Computed values

| formula | symmetry | case | functional | computed energy band gap [eV] | lab value |
|---|---|---|---|---|---|
| Li2SrCr2Se5 | P1 | - | r2SCAN meta-GGA | 0.65 | - |
| BaTi2O4 | C2 | - | r2SCAN+U | 0.72 | - |
| Al5 Ga3 O12 | P-1 | no spin | r2SCANh | 6.28 | - |
| niobium dioxide fluoride | C2/c | - | r2SCAN meta-GGA | 3.00 | NbO2F (alloy, Pm-3m): band gap = 3.29 eV (UV-vis diffuse reflectance) |
| RuNF2 | Pmma | - | r2SCAN+rVV10 | 0.00 | - |
| Mo1 Si2 Ti1 | P4/nmm | - | r2SCAN meta-GGA | 0.00 | - |
| Al4 N5 Y1 | Cmc2_1 | - | r2SCAN meta-GGA | 2.97 | - |
| Mg3 N1 Sb1 | R-3m | - | HSE06 hybrid DFT | 1.41 | Mg3 N1 Sb1 (Pm-3m): smallest direct gap = 1.3 eV (film, 295 K, optical absorption onset) |
| SrYGaTe4 | I4/mcm | - | r2SCAN meta-GGA | 0.47 | - |
| B2 P2 Si1 | I4_1md | - | r2SCAN meta-GGA | 0.83 | - |
| Cu2 Ge1 S6 Sb2 | P-42m | - | HSE06 hybrid DFT | 1.70 | - |
| MnOs3 | P63/mmc | - | r2SCAN meta-GGA | 0.00 | - |
| Bi1 Co1 S5 Y1 | Pmn2_1 | - | r2SCAN+rVV10 | 0.21 | - |
| BeCN2 | Pnma | - | HSE06 hybrid DFT | 3.30 | - |
| As2 O5 Pt1 Sr1 | C2/c | - | r2SCAN meta-GGA | 2.56 | - |
| rhombohedral diantimony triselenide | - | no spin | r2SCAN+rVV10 | 0.15 | Sb2Se3 (phase not stated): band gap = 1.2 eV (direct, approximate) |